DFT results

When CsRbNi2Cr3O12 (space group P213) (temperature: 300) is calculated with r²SCAN+U, the four-phonon contribution to the total scattering rate of heat-carrying phonons at 300 K (BTE, r2SCAN+U) is 22.2 % and the thermal-conductivity-weighted median phonon mean free path Λ_50 at 300 K (Boltzmann transport, r2SCAN with Hubbard U) is 29.1 nm. We ran DFT-PBEsol on CaIn5Pb2 (space group P4/mmm) and found that its volume per atom is 26.7 Å³/atom. When SrMnO3 (space group Pm-3m) is calculated with DFT-r2SCAN, the maximum on-site magnetic moment is 2.39 Bohr magnetons, the magnetization is 0.00 T and the energy of the lowest non-ferromagnetic order relative to the ferromagnetic state is -105 meV per magnetic atom. Experimentally, it has an ordered moment of 2.6 μB (for Mn, 77 K, neutron diffraction). When Cu2GeO4 (space group I41/amd) (temperature: 300) is calculated with Boltzmann equation in PET-MAD, on a structure that the potential relaxed and DFT didn't, the relative coherence contribution to the lattice thermal conductivity at 300 K (BTE, machine-learned potential) is 3.60 %, the proportion of heat-carrying phonon scattering due to 4-phonon interactions at 300 K (Peierls-Boltzmann equation, machine-learning force field) is 7.4 %, the mean free path above which phonons carry half of the heat at 300 K (Boltzmann transport, machine-learned potential) is 44.5 nm, the lattice contribution to the a-axis thermal conductivity at 300 K (MLFF + BTE) is 18.56 W/(m·K), the κ_lat along the b axis at 300 K from the phonon Boltzmann equation with a machine-learned potential is 18.56 W/(m·K) and the lattice thermal conductivity along [001] at 300 K obtained by solving the BTE with MLIP force constants is 4.38 W/(m·K). We ran Boltzmann equation in r²SCAN+U on AlCrMoO6 (space group P42nm) (temperature: 300) and found that its mean fractional linewidth ⟨Γ/ω⟩ at T = 300 K from the r2SCAN+U phonon Boltzmann equation is 1.29 % and its κ_C/(κ_P + κ_C) at T = 300 K (r2SCAN+U phonon BTE) is 2.90 %. We ran DFT-r2SCAN on ThW6S8 (space group R-3) and found that its net spin moment is 0.00 μB/atom. When cristobalite-type BAsO4 (space group I-4) is calculated with r²SCAN, from the elastic constants, the longitudinal sound velocity v_l (polycrystalline average) is 5.77 km s⁻¹, the v_t (polycrystal) is 3.60 km s⁻¹ and the Debye characteristic temperature from elastic data is 524 K. We ran r²SCAN+U, of the electrons alone, at long wavelengths on LiBa4IrW2O12 (space group P4/mmm) and found that its birefringence δ is 0.038 and its optical index n is 2.355.